Simulation summary

Q: What does GFN1-xTB (tight binding) give for hcp titanium (remark: without LO-TO splitting)?
A: The highest Γ-point phonon frequency is 307 cm⁻¹.

In experiments on CaO (Fm-3m), the highest zone-centre phonon is 295 cm⁻¹ (infrared dielectric response).
Q: What does GGA-PBEsol give for rock-salt burnt lime [Fm-3m] (remark: without LO-TO splitting)?
A: The highest Γ-point phonon frequency is 277 cm⁻¹.